Calculated properties

TaCrTe₄ [P2/m] (NSP calculation) was studied in LDA (remark: doubtful: it includes the strain energy of another functional's geometry), where its energy referenced to the state obtained from a ferromagnetic (FM) initial guess equals -241.1 meV per Cr atom. Within PBEsol, Sc2BiO4I [P4/mmm] is found to have a harmonic mean of the directional hole effective masses of 1.016 m0. When SnO2 (P42/mnm) is measured, the volume is 11.92 Å³/atom (diffraction). Within PBE+D3(BJ), rutile SnO₂ [P4₂/mnm] is found to have a V/N of 12.7 Å³/atom. Within LAK, NiAs-type NiSe is found to have a density of electronic states g(E) within roughly 0.2 eV on either side of the Fermi level of 0.610 states/eV per atom. When AlF3 (R-3c) is measured, the band gap is 11.0 eV (approximate value). Within GW (G0W0 from PBEsol), cubic AlF₃ (R32 starting configuration) is found to have a calculated E_gap of 12.20 eV. Within PET-OMAD-S+D3(BJ) (machine-learned potential), ordered InSe₀.₇₅S₀.₂₅ [P3m1] is found to have a V/N of 26.8 Å³/atom. Within PBE, a sheet of GaSBr is found to have an ionization energy of 6.23 eV. Measurements on ZnS (15-layer polytype, R3m) at ambient pressure find a volume of 19.85 Å³/atom (diffraction). ZnS [R3m] (at p = 12 GPa) was studied in PBE, where its V/N equals 18.0 Å³/atom. Within r2SCAN, ordered In₀.₇₅Ga₀.₂₅N [Pm] is found to have a mass density of 6.725 g/cm3, an average nearest-neighbour interatomic distance of 2.055 angstrom, a lattice parameter along the a axis of 5.597 angstrom, a b of 3.452 angstrom, a lattice parameter c of 6.010 angstrom and a conventional-cell β of 90.09 degrees. NbTl₃S₂Se₂ [Fmm2] (biaxially strained by -2.4% in the (001) plane) was studied in PBEsol, where its largest Tl–ligand distance in the first coordination shell equals 4.010 angstrom and its strain perpendicular to the (001) plane equals 1.500 %. Within PBEsol, Ni₃Co [R3̄m] (uniaxial strain ε = -1.5% along [0001]) is found to have a V/N of 10.3 Å³/atom. Within HSE06@PBE, HfGe₂SiO₈ [Cmmm] (uniaxial strain ε = +2.4% along [010]) is found to have a calculated E_gap of 4.13 eV.